Relaxed structures from a DFT study of interstitial Au in HfZrO4 (Cmmm)

They can include metastable forms and reference structures, such as a clean host or a free molecule. Learned potentials proposed many of the starting structures, and made any amorphous part.

A periodic cell (AuHf24O96Zr24, charge -2, atomic moments summing to 0.8 μB), relaxed in r2SCAN:
145
Lattice="-13.71 0 0 -6.855 -6.8707 9.7154 -6.855 6.8707 9.7154" pbc="T T T"
Zr -10.375 0.016 1.618
Zr -3.421 0.022 1.639
O -8.951 0.272 3.024
O -4.743 0.331 3.09
O -15.739 -0.003 3.208
Hf -13.637 -0.016 3.247
O -11.579 -0.039 3.29
Hf -6.895 0.013 3.272
Au -5.42 -1.62 4.801
O -16.819 -2.199 4.865
O -10.367 -2.161 4.856
O -13.722 -1.351 4.856
O -8.003 -0.992 4.872
Zr -9.934 -0.09 4.864
Zr -17.049 0.072 4.856
O -13.702 1.312 4.857
O -6.832 1.381 4.855
O -17.072 2.149 4.86
O -10.225 2.08 4.857
Zr -13.71 3.427 4.857
O -11.573 -0.041 6.421
Hf -6.883 0 6.431
O -5.512 -3.672 6.523
Hf -17.148 -3.51 6.486
O -15.054 -3.528 6.535
O -12.406 -3.481 6.452
Hf -10.36 -3.457 6.481
O -15.735 0.004 6.508
Hf -13.635 -0.017 6.466
Hf -17.129 3.421 6.493
O -15.041 3.442 6.482
O -12.354 3.418 6.465
Hf -10.273 3.371 6.473
O -8.19 3.431 6.486
O -5.492 3.445 6.477
O -8.261 -3.459 6.561
O -4.745 0.293 6.615
O -8.946 0.29 6.698
O -17.177 -2.119 8.043
O -6.823 -1.338 8.046
O -13.697 -5.573 8.117
O -6.879 -5.578 8.112
O -17.088 -4.77 8.135
O -10.318 -4.762 8.107
Zr -13.691 -3.463 8.11
Zr -6.81 -3.453 8.09
O -10.312 -2.106 8.067
O -13.668 -1.346 8.084
Zr -17.129 0.015 8.072
Zr -10.37 0.023 8.097
O -13.657 1.305 8.095
O -6.848 1.322 8.128
O -17.059 2.147 8.134
Zr -13.698 3.422 8.097
Zr -6.838 3.398 8.092
O -17.131 4.762 8.094
O -10.273 4.757 8.072
O -13.696 5.53 8.085
O -6.843 5.524 8.093
O -10.366 2.144 8.154
O -19.211 -3.416 9.716
Hf -17.13 -3.39 9.714
O -15.05 -3.408 9.715
O -12.346 -3.438 9.725
Hf -10.254 -3.41 9.704
O -8.183 -3.425 9.713
O -8.936 -0.053 9.706
O -18.478 -0.038 9.722
O -15.78 -0.018 9.74
Hf -13.723 -0.026 9.717
Hf -6.854 -0.033 9.682
O -19.201 3.429 9.705
O -15.039 3.438 9.711
Hf -17.109 3.453 9.723
O -12.356 3.458 9.716
Hf -10.275 3.486 9.717
O -8.194 3.463 9.711
O -15.793 6.821 9.72
Hf -13.713 6.84 9.741
O -11.625 6.836 9.706
Hf -6.87 6.843 9.711
O -11.645 0.002 9.775
O -20.52 -5.566 11.332
O -13.712 -5.544 11.295
O -17.214 -4.731 11.279
O -10.191 -4.72 11.286
Zr -13.697 -3.466 11.335
Zr -20.559 -3.448 11.332
O -10.275 -2.108 11.339
O -20.552 -1.341 11.342
O -13.697 -1.344 11.336
Zr -17.138 -0.011 11.326
Zr -10.246 -0.004 11.324
O -20.552 1.296 11.306
O -13.745 1.294 11.312
O -17.169 2.106 11.323
O -10.221 2.102 11.292
Zr -20.548 3.408 11.317
Zr -13.668 3.423 11.34
O -20.524 5.525 11.343
O -17.127 -2.116 11.357
O -17.166 4.76 11.359
O -10.325 4.755 11.392
O -13.681 5.537 11.372
Hf -10.277 -3.458 12.935
O -21.898 -3.431 12.949
O -15.046 -3.441 12.942
O -12.348 -3.429 12.949
Hf -20.549 -0.006 12.945
O -15.781 -0.02 12.948
Hf -13.69 -0.013 12.932
O -11.615 -0.005 12.948
O -12.359 3.165 12.888
O -21.909 3.343 12.896
Hf -17.215 3.412 12.948
O -15.114 3.416 12.875
Hf -10.291 3.354 12.942
O -19.211 -3.454 12.962
Hf -17.13 -3.501 12.957
O -22.631 -0.01 12.958
O -18.475 0.005 12.967
O -19.261 3.389 12.975
Zr -13.707 -3.424 14.571
O -23.981 -2.125 14.569
O -17.135 -2.146 14.572
O -20.551 -1.332 14.57
O -13.696 -1.327 14.57
Zr -23.986 -0.04 14.572
Zr -17.105 -0.044 14.571
O -20.578 1.309 14.571
O -13.744 1.271 14.574
O -23.965 2.064 14.574
O -17.087 2.093 14.572
Zr -14.009 3.307 14.576
Zr -20.677 3.424 14.573
O -22.632 -0.014 16.187
Hf -20.55 -0.007 16.195
O -18.476 0.005 16.175
O -15.781 -0.019 16.197
Hf -13.692 -0.023 16.21
O -11.616 -0.009 16.194
Zr -23.96 -0.004 17.82
Zr -17.141 -0.007 17.817
O -25.356 0.001 19.373
O -15.78 -0.015 19.399

A periodic cell (AuHf12O48Zr12, charge +2, atomic moments summing to 0.9 μB), relaxed in r2SCAN with forces of up to 0.22 eV/Å left:
73
Lattice="6.855 -6.8707 0 -6.855 -6.8707 0 0 0 -9.7154" pbc="T T T"
Hf 0.033 -6.784 -9.682
Hf 3.39 -3.47 -9.682
O -1.377 -10.281 -9.629
O -2.056 -6.842 -9.631
O 0.033 -12.387 -8.131
Zr 0.075 -10.277 -8.102
O -3.466 -8.958 -8.115
O 3.414 -8.978 -8.111
O 0.033 -8.168 -8.115
Zr 3.442 -6.859 -8.1
Zr -3.508 -6.848 -8.103
O 0 -5.508 -8.08
O -3.47 -4.738 -8.13
O 3.421 -4.747 -8.081
Zr -0.022 -3.395 -8.101
O 0.004 -1.278 -8.111
Hf -0.021 -13.671 -6.498
Hf -3.414 -10.258 -6.498
O -1.324 -10.279 -6.49
O 1.355 -10.322 -6.456
Hf -0.025 -6.868 -6.5
O -4.79 -6.805 -6.458
O -2.111 -6.846 -6.492
O 2.055 -6.846 -6.514
O 4.759 -6.81 -6.482
Hf -3.416 -3.457 -6.492
O -1.341 -3.447 -6.482
O 1.365 -3.411 -6.513
O 3.431 -8.919 -4.958
O -0.011 -1.336 -4.96
Zr -0.034 -10.278 -4.892
O -3.437 -8.949 -4.871
O 0.004 -8.177 -4.87
Zr -3.406 -6.847 -4.889
Zr 3.342 -6.802 -4.906
O 0.003 -5.536 -4.868
O 3.42 -4.721 -4.869
Zr 0.069 -3.455 -4.909
O -0.011 -12.431 -4.801
O -3.425 -4.699 -4.8
O -1.362 -10.268 -3.286
Hf 3.583 -10.052 -3.305
O 4.698 -6.986 -3.291
O -2.071 -6.86 -3.287
Hf 0.012 -6.839 -3.264
Hf 3.406 -3.418 -3.266
O -1.278 -3.267 -3.291
Hf -0.168 -0.208 -3.309
O 1.345 -10.017 -3.161
O -4.776 -7.113 -3.162
O 2.064 -6.854 -3.232
O 1.354 -3.403 -3.233
Au 1.708 -12.001 -2.544
O -0.248 -12.407 -1.707
O -3.191 -4.717 -1.714
Zr -0.237 -10.125 -1.57
O -3.294 -9.019 -1.595
O 3.455 -8.935 -1.594
O -0.141 -8.107 -1.593
Zr -3.199 -7.003 -1.57
Zr 3.423 -6.82 -1.611
O -0.021 -5.516 -1.64
O 3.441 -4.739 -1.64
Zr 0 -3.433 -1.612
O -0.035 -1.318 -1.595
O 1.315 -10.296 -0.092
O -4.749 -6.831 -0.094
Hf 3.425 -10.259 0
Hf 6.851 -6.868 -0.001
O 2.085 -6.835 -0.017
O 4.776 -6.836 -0.001
O -1.356 -3.423 -0.001
O 1.336 -3.418 -0.016

A periodic cell (AuHf12O48Zr12, charge -5), relaxed in r2SCAN with forces of up to 0.21 eV/Å left:
73
Lattice="6.855 -6.8707 0 -6.855 -6.8707 0 0 0 -9.7154" pbc="T T T"
Hf -3.32 -10.319 -9.714
O -4.805 -6.824 -9.667
O 1.44 -3.463 -9.665
O 1.426 -10.235 -9.561
O -2.12 -7.308 -9.573
O -1.276 -3.153 -9.569
O 2.044 -7.09 -9.522
O -0.062 -5.554 -8.205
O -3.318 -4.82 -8.177
O -0.026 -12.39 -8.138
Zr -0.018 -10.26 -8.139
O 3.511 -9.056 -8.076
O -0.026 -8.21 -8.103
Zr 3.492 -6.989 -8.13
Zr -3.391 -6.927 -8.093
O 3.482 -4.816 -8.14
Zr 0.058 -3.419 -8.082
O 0.044 -1.281 -8.082
O -3.485 -9.061 -8.039
Hf 0.043 -13.677 -6.493
O -1.365 -10.37 -6.51
O 1.373 -10.419 -6.502
O -2.085 -6.852 -6.473
Hf 0.002 -6.879 -6.526
O 2.103 -6.86 -6.526
O 4.817 -6.863 -6.496
O -4.764 -6.785 -6.503
Hf -3.392 -3.517 -6.528
O -1.317 -3.515 -6.458
Hf 3.388 -3.53 -6.481
O 1.36 -3.538 -6.423
O 0.162 -1.342 -5.059
O 3.506 -8.987 -5.005
O -0.053 -8.227 -4.986
Zr -0.037 -10.321 -4.882
O -3.422 -9.037 -4.942
Zr 3.463 -6.897 -4.893
O 0.085 -5.599 -4.946
O -0.056 -12.481 -4.798
Zr -3.493 -6.887 -4.823
O -3.322 -4.753 -4.795
O 3.468 -4.781 -4.816
Zr -0.047 -3.517 -4.735
O 1.422 -10.11 -3.488
O 2.054 -7.081 -3.459
O -2.129 -7.22 -3.42
O -4.861 -6.991 -3.269
O 1.457 -3.352 -3.268
O -1.204 -2.465 -3.337
Hf -0.188 -0.327 -3.29
Hf -3.311 -10.255 -3.246
O -1.248 -10.324 -3.212
Hf 3.54 -10.151 -3.236
Hf -0.035 -6.873 -3.238
O 4.66 -6.824 -3.206
Au -1.649 -5.133 -1.99
O -0.048 -12.491 -1.69
Zr 0.46 -10.468 -1.681
O 0.113 -8.31 -1.657
O -4.343 -4.561 -1.727
O -3.434 -8.99 -1.603
O 3.334 -8.9 -1.604
Zr -3.557 -6.899 -1.581
Zr 2.991 -6.764 -1.629
O 0.986 -5.807 -1.606
O 3.486 -4.73 -1.636
Zr 0.094 -3.371 -1.629
O 0.151 -1.308 -1.507
O -1.254 -10.367 -0.067
Hf -0.076 -6.9 -0.122
O 4.707 -6.855 -0.081
Hf -3.305 -3.542 -0.142
Hf 6.761 -6.818 -0.017

A periodic cell (AuHf24O96Zr24, charge -5), relaxed in r2SCAN:
145
Lattice="-13.71 0 0 -6.855 -6.8707 9.7154 -6.855 6.8707 9.7154" pbc="T T T"
Zr -3.44 -0.077 1.611
Zr -10.246 0.013 1.629
O -15.775 0.002 3.192
Hf -13.698 0.029 3.228
O -11.635 0.037 3.204
O -8.947 0.024 3.245
O -4.764 -0.035 3.211
Hf -6.854 -0.056 3.256
O -17.078 -2.16 4.791
O -10.374 -2.124 4.804
O -6.873 -1.396 4.802
O -13.769 -1.324 4.84
O -6.788 1.269 4.777
Zr -17.071 -0.041 4.855
Zr -10.332 0.021 4.896
O -13.735 1.331 4.883
O -17.102 2.084 4.899
O -10.22 2.161 4.917
Zr -6.922 3.354 5.011
O -8.988 -0.327 6.313
O -4.792 -0.228 6.274
O -12.317 3.692 6.261
O -8.065 4.432 6.393
O -5.517 -3.466 6.462
Hf -17.151 -3.391 6.461
O -15.074 -3.429 6.494
O -12.387 -3.435 6.481
Hf -10.299 -3.365 6.467
O -8.233 -3.446 6.466
O -15.871 -0.017 6.521
Hf -13.815 -0.019 6.483
O -11.711 -0.047 6.454
Hf -6.879 0.025 6.493
O -14.961 3.432 6.527
Hf -17.037 3.456 6.489
O -5.403 3.531 6.453
Hf -10.196 3.594 6.493
Au -8.513 1.758 7.728
O -6.894 -5.591 8.046
O -11.23 2.341 8.021
O -13.738 -5.578 8.074
O -17.145 -4.742 8.083
O -10.334 -4.718 8.094
Zr -13.716 -3.468 8.119
Zr -6.875 -3.499 8.076
O -17.227 -2.095 8.092
O -10.351 -2.112 8.115
O -13.744 -1.355 8.094
O -6.864 -1.403 8.079
Zr -10.393 -0.01 8.142
Zr -17.572 0.085 8.105
O -5.856 1.047 8.123
O -13.76 1.295 8.087
O -17.077 2.122 8.086
Zr -13.265 3.329 8.075
Zr -6.772 3.53 8.088
O -17.11 4.776 8.109
O -10.326 4.842 8.131
O -13.633 5.51 8.089
O -6.691 5.588 8.219
Hf -6.947 0.014 9.614
Hf -10.185 3.33 9.598
O -14.967 3.406 9.647
O -18.48 -6.796 9.745
O -11.653 -6.844 9.725
O -8.946 -6.849 9.692
Hf -6.867 -6.785 9.716
O -19.234 -3.474 9.715
O -12.391 -3.463 9.735
O -8.227 -3.462 9.713
Hf -17.146 -3.399 9.702
O -15.074 -3.447 9.715
Hf -10.303 -3.427 9.744
O -15.891 0.012 9.655
Hf -13.834 -0.033 9.7
O -11.71 -0.006 9.745
Hf -17.033 3.433 9.697
Hf -13.737 6.827 9.699
O -19.123 3.428 9.76
O -8.995 -0.395 9.873
O -18.534 -0.246 9.922
O -12.305 3.569 9.895
O -8.164 3.745 9.858
O -13.742 -5.572 11.309
O -17.13 -4.754 11.32
O -10.288 -4.789 11.323
Zr -20.577 -3.379 11.336
O -13.778 -1.342 11.324
Zr -10.307 -0.051 11.328
Zr -17.098 -0.022 11.322
O -20.635 1.343 11.255
O -13.762 1.31 11.281
O -17.103 2.107 11.316
O -10.217 2.064 11.268
Zr -13.76 3.427 11.301
Zr -20.519 3.479 11.293
O -10.269 4.727 11.342
O -17.082 4.761 11.333
O -13.772 5.532 11.319
O -20.586 -5.51 11.355
Zr -13.724 -3.469 11.413
O -10.419 -2.173 11.399
O -17.082 -2.137 11.366
O -20.596 -1.318 11.361
O -20.495 5.603 11.361
O -19.226 -3.455 12.941
O -21.945 -3.449 12.917
Hf -20.605 0.052 12.897
O -18.519 0.064 12.939
O -21.904 3.389 12.949
Hf -17.15 3.424 12.948
Hf -10.276 3.378 12.89
Hf -17.145 -3.453 12.967
O -15.07 -3.483 12.99
O -12.385 -3.525 12.989
Hf -10.339 -3.506 12.967
O -22.678 0.026 12.965
O -15.802 0.018 12.989
Hf -13.715 0.036 12.951
O -11.646 0.067 12.963
O -12.364 3.345 12.951
O -19.216 3.419 12.984
O -15.075 3.394 12.973
O -13.528 -1.355 14.38
O -17.136 -2.052 14.49
O -20.646 -1.29 14.504
Zr -20.632 -3.406 14.568
O -23.927 -2.128 14.551
Zr -17.2 0.037 14.552
Zr -10.336 -0.006 14.576
O -13.77 1.248 14.62
O -20.588 1.325 14.592
O -23.998 2.095 14.594
O -17.161 2.138 14.585
Zr -20.594 3.423 14.565
Zr -13.711 3.378 14.566
Hf -13.849 -0.336 16.13
Hf -20.612 -0.066 16.18
O -11.683 -0.064 16.182
O -22.683 -0.013 16.208
O -18.526 0.01 16.18
O -15.855 0.084 16.19
Zr -24.084 0.019 17.8
Zr -17.184 0.059 17.813
O -22.662 -0.01 19.394

A periodic cell (AuHf12O48Zr12, charge -5), relaxed in r2SCAN with forces of up to 0.28 eV/Å left:
73
Lattice="6.855 -6.8707 0 -6.855 -6.8707 0 0 0 -9.7154" pbc="T T T"
O -4.755 -6.822 -9.661
O -1.275 -10.383 -9.642
O -2.048 -6.959 -9.627
O -1.335 -3.352 -9.627
O 4.771 -6.704 -9.543
O 0.087 -12.423 -8.186
O 0.036 -1.308 -8.169
Zr 0.142 -10.354 -8.124
O -3.413 -9.024 -8.133
O 3.395 -8.973 -8.12
O 0.069 -8.224 -8.103
Zr -3.428 -6.907 -8.093
Zr 3.324 -6.862 -8.121
O 0.095 -5.544 -8.108
O -3.445 -4.766 -8.098
O 3.339 -4.784 -8.093
Zr 0.083 -3.426 -8.086
O -1.262 -10.403 -6.595
O 4.705 -6.821 -6.555
Hf -3.365 -10.316 -6.511
O 1.4 -10.281 -6.451
O -2.076 -6.932 -6.506
Hf -0.057 -6.889 -6.47
O 2.041 -6.919 -6.467
Hf 6.816 -6.845 -6.544
Hf -3.321 -3.423 -6.484
O -1.287 -3.37 -6.549
O -4.802 -6.986 -6.43
O 1.413 -3.31 -6.445
O -3.264 -4.832 -5.077
O 0.021 -12.352 -4.958
O -2.949 -9.093 -4.995
O -0.034 -5.488 -5.028
O -0.375 -1.222 -5.031
Zr -0.027 -10.195 -4.891
Zr 3.367 -7.009 -4.882
O 3.374 -4.812 -4.941
O 3.415 -9.077 -4.824
O 0.049 -8.122 -4.832
Zr -3.43 -7.012 -4.772
Zr 0.091 -3.292 -4.746
O 4.745 -6.671 -3.396
Hf -0.092 -13.618 -3.304
O -1.341 -10.422 -3.287
O 1.303 -10.282 -3.26
O -4.551 -5.957 -3.296
Hf -3.535 -3.901 -3.263
O -1.441 -3.598 -3.287
Hf 3.428 -3.598 -3.297
O 2.148 -6.934 -3.21
O -1.961 -6.762 -3.249
Hf 0.144 -6.438 -3.217
O 1.214 -4.305 -3.178
Au -5.181 -8.526 -2.988
O 3.388 -9.112 -1.693
O 0.012 -8.118 -1.68
Zr -3.431 -6.977 -1.667
Zr -0.092 -3.288 -1.682
O -0.038 -12.35 -1.635
Zr -0.09 -10.19 -1.641
Zr 3.758 -7.085 -1.612
O 3.519 -4.863 -1.62
O -0.954 -1.143 -1.578
O -2.997 -9.121 -1.502
O -3.268 -4.826 -1.454
O -0.14 -5.48 -1.431
O 1.371 -10.286 -0.095
Hf -6.814 -6.899 -0.123
O 2.13 -6.948 -0.112
O 1.379 -3.369 -0.068
Hf 0.013 -6.904 -0.018
Hf 3.464 -3.53 -0.043
Hf -3.385 -3.441 -0.016

A periodic cell (AuHf24O96Zr24, charge -5), relaxed in r2SCAN with forces of up to 0.11 eV/Å left:
145
Lattice="-13.71 0 0 -6.855 -6.8707 9.7154 -6.855 6.8707 9.7154" pbc="T T T"
Zr -3.463 0.01 1.622
Zr -10.348 -0.04 1.682
O -8.952 -0.045 3.211
Hf -6.92 -0.02 3.235
O -4.823 -0.021 3.213
O -15.866 0.114 3.193
Hf -13.779 0.062 3.249
O -11.679 -0.083 3.298
O -9.854 -2.218 4.735
O -14.099 -1.208 4.727
O -10.08 2.048 4.665
O -13.714 1.428 4.809
O -3.514 2.128 4.832
O -3.447 -2.112 4.881
O -6.837 -1.344 4.865
Zr -3.542 -0.005 4.856
O -6.817 1.309 4.85
Zr -6.909 3.424 4.864
Zr -13.608 -3.273 4.983
Zr -10.327 -0.133 4.96
O -15.846 0.243 6.342
O -15.141 -3.509 6.448
Hf -10.281 -3.548 6.446
O -11.399 0.957 6.442
O -8.204 -3.564 6.46
Hf -17.183 -3.481 6.473
O -5.558 -3.477 6.477
O -8.866 0.012 6.49
Hf -6.816 -0.005 6.497
O -4.733 -0.034 6.531
Hf -13.831 0.145 6.455
Hf -10.386 2.988 6.465
O -8.236 3.331 6.479
Hf -17.168 3.366 6.488
O -5.537 3.438 6.488
O -15.075 3.456 6.466
O -12.378 3.498 6.483
O -12.513 -4.289 6.554
Au -12.067 -1.63 6.743
O -6.848 -5.566 8.089
O -17.159 -4.791 8.112
O -10.24 -4.842 8.12
Zr -6.942 -3.441 8.106
Zr -13.805 -3.278 8.059
O -17.199 -2.159 8.087
O -6.855 -1.349 8.1
Zr -16.8 -0.118 8.148
Zr -10.331 -0.075 8.068
O -6.828 1.317 8.116
O -13.768 1.426 8.114
O -17.092 2.078 8.105
Zr -6.915 3.424 8.114
Zr -13.738 3.567 8.088
O -17.121 4.734 8.08
O -10.271 4.676 8.06
O -6.87 5.534 8.075
O -13.713 5.655 8.052
O -9.902 -2.228 8.224
O -14.683 -1.111 8.164
O -13.906 -5.472 8.285
O -10.103 2.076 8.278
Hf -13.678 -0.01 9.617
Hf -17.156 -3.474 9.725
Hf -10.276 -3.493 9.699
O -19.236 -3.441 9.692
O -12.364 -3.374 9.677
O -18.418 -0.061 9.655
Hf -20.519 -0.007 9.719
O -19.213 3.449 9.692
Hf -17.142 3.396 9.71
O -15.045 3.487 9.732
O -12.342 3.465 9.671
Hf -10.247 3.468 9.716
O -18.484 6.84 9.692
O -8.937 6.824 9.729
Hf -20.553 6.856 9.711
Hf -13.738 6.855 9.718
O -8.171 -3.554 9.797
O -15.104 -3.392 9.781
O -8.87 -0.037 9.771
O -11.617 0.074 9.802
O -8.166 3.493 9.781
O -15.821 6.81 9.781
O -15.783 0.222 9.924
O -20.535 -5.533 11.291
O -17.189 -4.787 11.333
Zr -20.52 -3.433 11.341
Zr -13.674 -3.436 11.301
O -17.17 -2.119 11.305
O -10.291 -2.128 11.329
O -20.507 -1.328 11.329
O -13.686 -1.323 11.287
Zr -17.217 -0.005 11.336
Zr -10.24 -0.005 11.299
O -20.481 1.332 11.327
O -13.641 1.308 11.315
O -17.219 2.1 11.32
Zr -13.632 3.395 11.323
O -17.14 4.73 11.325
O -20.551 5.569 11.333
O -13.708 -5.546 11.355
O -10.327 -4.767 11.377
O -10.261 2.124 11.364
Zr -20.513 3.457 11.409
O -10.299 4.775 11.369
O -13.703 5.526 11.355
O -15.034 -3.377 12.911
Hf -13.686 -0.021 12.898
O -14.997 3.285 12.87
O -21.892 3.473 12.937
O -21.911 -3.381 12.95
O -19.206 -3.41 12.985
Hf -17.112 -3.424 12.96
O -12.373 -3.407 12.968
Hf -10.294 -3.407 12.951
O -15.781 -0.064 12.954
O -22.631 -0.037 12.961
Hf -20.564 0 12.986
O -18.48 -0.035 13.016
O -11.614 -0.042 12.977
Hf -17.085 3.393 12.956
O -12.344 3.443 12.971
Hf -10.222 3.435 12.96
O -19.161 3.537 13.007
O -20.651 1.405 14.422
O -13.684 1.295 14.547
O -17.129 2.033 14.544
Zr -20.574 -3.298 14.585
O -17.146 -2.215 14.623
O -23.974 -2.117 14.605
O -13.712 -1.341 14.576
O -20.549 -1.22 14.633
Zr -17.094 -0.136 14.583
Zr -23.952 -0.016 14.578
O -10.318 2.097 14.554
Zr -13.741 3.422 14.552
O -18.461 -0.039 16.198
O -15.76 -0.03 16.194
Hf -13.672 0.002 16.174
O -11.597 -0.024 16.208
O -22.6 0.098 16.193
Hf -20.453 0.453 16.212
Zr -17.118 -0.115 17.806
Zr -23.913 -0.032 17.823
O -18.501 -0.012 19.4

A periodic cell (AuHf24O96Zr24, charge -5), relaxed in r2SCAN:
145
Lattice="-13.71 0 0 -6.855 -6.8707 9.7154 -6.855 6.8707 9.7154" pbc="T T T"
Zr -3.341 0.091 1.442
Zr -10.204 -0.033 1.625
Hf -13.679 -0.027 3.245
O -15.759 0.066 3.183
Hf -6.788 0.055 3.227
O -4.75 0.075 3.22
O -11.597 -0.059 3.271
O -8.895 0.013 3.274
O -6.76 -1.289 4.807
Zr -3.396 0.031 4.766
O -10.28 2.062 4.83
Zr -13.765 3.398 4.834
Zr -13.753 -3.442 4.873
Zr -6.826 -3.401 4.867
O -17.055 -2.098 4.866
O -10.22 -2.144 4.869
O -13.77 -1.326 4.864
Zr -10.254 -0.08 4.863
O -13.707 1.299 4.872
O -6.846 1.339 4.876
O -17.121 2.132 4.891
O -12.317 -3.229 6.271
O -5.418 -3.451 6.428
O -8.135 -3.203 6.361
O -4.74 0.009 6.449
O -12.377 3.342 6.43
O -14.96 -3.47 6.543
Hf -17.024 -3.405 6.485
O -15.77 0.013 6.482
Hf -13.695 -0.044 6.498
O -11.608 0.027 6.483
O -8.9 0.015 6.493
Hf -6.819 -0.035 6.467
Hf -10.286 3.345 6.478
O -15.044 3.428 6.515
O -8.198 3.402 6.511
O -5.494 3.415 6.479
Hf -17.114 3.48 6.5
Hf -10.205 -3.511 6.614
O -10.473 4.737 7.932
O -13.787 -5.577 8.108
O -17.088 -4.734 8.105
O -11.334 -4.49 8.105
Zr -13.311 -3.535 8.084
Zr -6.744 -3.531 8.055
O -17.103 -2.091 8.097
O -10.272 -2.055 8.099
O -13.635 -1.353 8.1
O -6.786 -1.363 8.068
Zr -17.13 0.03 8.065
Zr -10.254 0.064 8.113
O -13.698 1.295 8.126
O -6.802 1.264 8.108
O -17.118 2.133 8.122
O -10.244 2.151 8.141
Zr -13.614 3.406 8.101
Zr -6.82 3.351 8.102
O -17.2 4.789 8.113
O -13.736 5.517 8.078
O -6.848 5.47 8.076
Au -8.633 -5.195 8.809
O -19.15 -3.397 9.732
Hf -17.052 -3.42 9.709
O -15 -3.441 9.68
Hf -10.343 -3.406 9.74
Hf -20.55 -0.138 9.722
Hf -13.698 -0.062 9.732
O -18.464 -0.022 9.71
O -15.777 -0.011 9.699
O -11.62 0.01 9.725
O -8.909 -0.001 9.727
O -8.141 3.336 9.721
O -19.185 3.426 9.728
O -15.017 3.431 9.701
Hf -17.092 3.492 9.735
O -12.305 3.508 9.722
O -9.121 5.824 9.74
Hf -6.888 6.686 9.731
Hf -13.801 6.837 9.704
O -11.735 6.771 9.735
Hf -10.14 3.825 9.753
O -12.397 -3.167 9.919
O -8.204 -3.09 9.866
O -18.51 6.644 9.902
O -13.745 -5.527 11.3
O -17.123 -4.773 11.317
Zr -20.556 -3.529 11.272
Zr -13.81 -3.406 11.35
Zr -17.111 0.007 11.336
Zr -10.284 0.082 11.336
O -20.532 1.266 11.319
O -13.693 1.327 11.315
O -17.123 2.101 11.326
O -10.228 2.19 11.286
Zr -13.648 3.435 11.332
O -20.448 -5.627 11.374
O -10.444 -4.691 11.43
O -17.079 -2.121 11.35
O -10.299 -2.031 11.406
O -20.483 -1.349 11.386
O -13.787 -1.283 11.414
Zr -20.504 3.355 11.356
O -17.058 4.72 11.402
O -20.582 5.465 11.41
O -13.769 5.551 11.363
O -10.447 4.8 11.535
O -21.923 -3.502 12.928
Hf -10.311 -3.388 12.946
O -22.624 0.025 12.921
O -18.483 -0.006 12.93
O -21.899 3.401 12.916
O -15.021 3.389 12.941
Hf -10.275 3.399 12.948
O -19.233 -3.45 12.975
Hf -17.181 -3.473 12.965
O -15.09 -3.445 13.011
O -12.402 -3.391 12.996
Hf -20.547 -0.03 12.953
O -15.796 0.041 12.962
Hf -13.711 0.051 13.008
O -11.626 0.087 12.96
O -19.185 3.373 12.97
Hf -17.095 3.385 13.029
O -12.343 3.359 12.951
Zr -13.715 -3.395 14.59
O -17.194 -2.166 14.552
O -23.91 -2.109 14.589
O -20.629 -1.345 14.58
O -13.729 -1.301 14.579
Zr -17.175 -0.055 14.606
Zr -23.925 -0.001 14.59
O -20.609 1.306 14.581
O -13.755 1.347 14.65
O -23.932 2.111 14.62
O -17.083 2.075 14.646
O -11.666 -0.213 15.992
O -15.821 -0.231 16.081
O -18.574 0.03 16.138
Hf -20.662 -0.012 16.209
O -22.733 0.028 16.259
Hf -13.775 0.042 16.27
Zr -17.216 -0.029 17.813
Zr -24.404 0.105 17.804
O -12.749 1.086 17.785
O -22.731 -0.009 19.386
